Measurements on Si3N4 (phase not stated) find a mean surface energy of 1.8 J/m² (powder, clean, not oxidised).
Task: estimate the DFT-LDA result for the β-Si3N4(0001) surface (film thickness 7.3 Å) (remark: doubtful: it includes the strain energy of another functional's geometry).
Answer: surface energy per unit area 3.11 J m-2

Task: estimate the PW91 result for the InGa5P3As3(10-10) surface [P31m] (film thickness 6.0 Å).
Answer: calculated band gap 1.00 eV

Q: What does MACE-MPA-0 (machine-learned potential) give for HfTiWVO8 [Pm]?
A: The θD from the mean sound velocity is 276.7 K.

In the lab, Co (Fm-3m) shows a mean surface energy of 2.282 J/m² (high temperature, near melting point).
Task: estimate the DFT-LDA result for the dhcp Co(0001) surface (film thickness 9.9 Å) (remark: doubtful: it includes the strain energy of another functional's geometry).
Answer: surface energy per unit area 2.70 J m-2

Q: What does r²SCAN give for In6P4SbAs [Cm]?
A: The E_f is -0.34 eV per atom.

Q: What does PET-MAD-S 1.6 (machine-learned potential) give for Ca4Cl5F3 [P-43m]?
A: The ω_max(Γ) of the simulation cell is 291.8 cm^-1.

Q: What does r²SCAN give for CaMgHf2P4 [P4/mmm]?
A: The N(E) within ~0.4 eV of EF is 0.233 states/eV per atom.

Q: What does DFT-LDA give for N at the O position (next to 1 Ge and 2 Sn) in SnGeO4 [P2/c] (substitution level 1/16)?
A: The net spin magnetisation per cell is 1 Bohr magnetons and the largest local magnetic moment (spin contribution) is 0.906 Bohr magnetons.

Q: What does GGA-PBE give for the (110) surface of PtNiGeSi [P4mm] (9.5 Å film)?
A: The N(E) within ~0.2 eV of EF is 0.247 states/eV per atom.

Task: estimate the GGA-PBE result for the Si3CGe2(100) surface [Imm2] (film thickness 3.6 Å).
Answer: ionization energy 4.98 eV

Task: estimate the PET-MAD-S 1.6 (machine-learned potential) result for Al4PSbAs2 [Cm].
Answer: bulk modulus K 65 GPa

Task: estimate the GGA-PBEsol result for the (100) surface of MgGeO3 [C2/m] (10.7 Å film).
Answer: electron affinity (EA) 4.58 eV

Task: estimate the HSE06@PBE result for the MgC2(001) surface [I4/mmm] (film thickness 11.3 Å).
Answer: electron affinity (EA) 3.99 eV

Task: estimate the PBE+D3(BJ) result for the 3C-AlN(110) surface (film thickness 9.2 Å) (remark: doubtful: it includes the strain energy of another functional's geometry).
Answer: surface energy per unit area 2.78 J m-2

Q: What does DFT-LDA give for the Pt2GeSi(100) surface [Pmn21] (film thickness 5.4 Å)?
A: The work function Φ is 5.05 eV.

Q: What does rev-vdW-DF2 give for a neutral Zn vacancy in PbSnZnSe3 [P3m1] (periodic cell with 24 atoms)?
A: The avg. 1NN radial relaxation around the defect (+ outward, − inward) is 0.142 Å and the displacement d_max of the most displaced host atom is 0.236 Å.

In experiments on bulk Ta2O5 (Amm2), the band gap is 4.0 eV (powder, diffuse reflectance).
Q: What does r²SCAN give for the (100) surface of Ta2O5 [Cmmm] (9.7 Å film)?
A: The calculated smallest direct gap is 2.872 eV.

Q: What does GGA-PBE give for Ni3Zn2Al [P4/mmm]?
A: The lattice parameter along the a axis is 2.782 Å and the c is 9.404 Å.

Q: What does r²SCAN give for neutral H in an interstitial position in Ti2CN [Pmmn] (periodic cell with 32 atoms)?
A: The displacement d_max of the most displaced host atom is 0.120 Å.

Task: estimate the HSE06@PBE result for a (0001) film of Ga2O3 (about 9 Å thick, with Y for the outermost Ga).
Answer: electron affinity (EA) 0.98 eV

Experiment gives GaN (P63mc) an electron affinity of 4.1 eV (n-type).
Q: What does GGA-PBE give for the cubic GaN(110) surface (film thickness 6.4 Å)?
A: The electron affinity (EA) is 3.95 eV.

Task: estimate the r²SCAN result for Ir substituting for Pt in FePtPd2Ni4 [P4mm] (1 in 4).
Answer: lattice parameter along the a axis 3.719 Å, c 7.244 Å, average bond length at the dopant site (12 nearest neighbors) 2.622 Å and lattice volume change on a per-atom basis -0.157 %

In the lab, NbN (phase not stated) shows a formation enthalpy of -236.4 kJ/mol (298.15 K).
Q: What does GGA-PBEsol give for WC-type NbN [P-6m2]?
A: The E_f is -1.38 eV per atom.

Task: estimate the r²SCAN result for TaNbV2O10 [Pm].
Answer: density 4.181 g/cm³, mean nearest-neighbour (NN) spacing 1.780 Å, b lattice parameter 3.407 Å, c 12.20 Å, β angle of the conventional unit cell 91.65 deg and average bond length from Ta to its 5 closest atoms 1.929 Å

Task: estimate the GGA-PBEsol result for ZnCd5S6 [P31m].
Answer: density 4.770 g/cm³, mean nearest-neighbour (NN) spacing 2.440 Å, lattice parameter along the a axis 7.048 Å, c 6.635 Å, average bond length from Zn to its 4 closest atoms 2.336 Å and average bond length from Cd to its 4 closest atoms 2.524 Å

Task: estimate the HSE06@PBE result for a neutral O vacancy (site 3 of 6) in Hf3ZrO8 [Pmm2] (periodic cell with 24 atoms).
Answer: calculated widest band gap in the vicinity of the Fermi level 3.517 eV and calculated energy gap between occupied and unoccupied states 2.098 eV

Q: What does MACE-MPA-0 (machine-learned potential) give for Sc2AlGaO6 [R3]?
A: The C44 is 83.16 GPa, the ω_max(Γ) of the simulation cell is 654.8 cm^-1, the ν_VRH is 0.286, the longitudinal acoustic velocity (polycrystalline average) is 8.075 km s⁻¹, the transverse sound velocity vt of the polycrystalline aggregate is 4.423 km s⁻¹ and the θD from the mean sound velocity is 670.4 K.

Task: estimate the rVV10 result for a two-dimensional crystal of PbAs2Se2Te2 [R-3m] (thickness 1 layer).
Answer: effective mass of electrons 0.09 m_0

Task: estimate the DFT-LDA result for the Cd3S2Se(11-20) surface [P-3m1] (film thickness 3.9 Å).
Answer: electron affinity (EA) 4.54 eV

Q: What does GGA-PBE give for Se substituting for Sb (site 3 of 3) in In5As2Sb3 [Cm] (1 in 9)?
A: The lattice parameter along the a axis is 7.939 Å, the b lattice parameter is 4.571 Å, the c is 18.73 Å, the average bond length at the dopant site (4 nearest neighbors) is 2.805 Å and the lattice volume change on a per-atom basis is -0.302 %.

Task: estimate the GGA-PBE result for a neutral In vacancy (site 1 of 2) in In2AlSb3 [P3m1] (relative to the pure elements, supercell of 24 atoms) (remark: doubtful: it includes the strain energy of another functional's geometry).
Answer: ΔEf 1.35 eV

Task: estimate the PET-OMat-S (machine-learned potential) result for the W2Mo(100) surface [C2/m] (film thickness 19.1 Å).
Answer: surface energy per unit area 3.53 J m-2